LAK run on GaP in F-43m, no. 216, keeping the GaAs lattice finished: calculated band gap = 1.44 eV [measured: unstrained GaP (zincblende, F-43m): band gap = 2.25 eV (300 K)]
DFT (r2SCAN) run on SnMg2SiO6 in R3, no. 146 finished: calculated band gap = 4.08 eV
hybrid DFT (HSE06) run on ordered HgS0.5Se0.5 in P3m1, no. 156, -1.2% (0001) biaxial strain finished: calculated band gap = 0.00 eV
B3LYP run on AlB2P2Sb in P3m1 finished: calculated band gap = 1.79 eV
HSE06@PBE run on Hf2PbBaO6 in P4/mmm, no. 123, shear strain of +3.6% between the [100] and [001] directions finished: calculated band gap = 4.79 eV
DFT (r2SCAN) run on Hg4Mg2S3Se3 in P3m1, no. 156 (remark: doubtful: the gap is so narrow that the bands may be crossed or inverted) finished: calculated band gap = 0.12 eV
hybrid DFT (HSE06) run on Sc4SeTe5 in Cm, at 4 GPa finished: calculated band gap = 0.69 eV
GW (G₀W₀@PBEsol) run on MgF2 in Pa-3, no. 205, P = 20 GPa finished: calculated band gap = 12.47 eV [measured: MgF2 (P42/mnm) at ambient pressure: optical gap = 11.8 eV (single crystal, approximate one-photon absorption edge)]
mBJ run on paraelectric NbLiO3 finished: calculated band gap = 3.31 eV [measured: NbLiO3 (R3c): optical gap = 3.91 eV (UV absorption edge at an absorption coefficient of 20 cm-1)]
PBE+D3(BJ) run on Li6S2HI in C2, no. 5, +3% biaxial strain parallel to (001), zero out-of-plane strain finished: calculated band gap = 3.18 eV
AM05 run on MnAuSb in I-4m2, no. 119 finished: calculated band gap = 0.00 eV
DFT (PBEsol) run on B5NP4 in Cm, -3% uniaxial strain along [010], other dimensions held finished: calculated band gap = 0.39 eV
DFT (PBEsol) run on ordered W0.75Mo0.25O3 in P4mm, no. 99 finished: calculated band gap = 0.33 eV
HSE06@PBE run on AlInPAs in Pmm2, no. 25, -1.5% (001) biaxial strain finished: calculated band gap = 1.66 eV
DFT (PBEsol) run on Hf3Sn3N8 in R-3m (remark: doubtful: the gap is so narrow that the bands may be crossed or inverted) finished: calculated band gap = 0.12 eV
rSCAN run on W2VCN2 in P3m1, no. 156, keeping the NbW2CN2 lattice finished: calculated band gap = 0.00 eV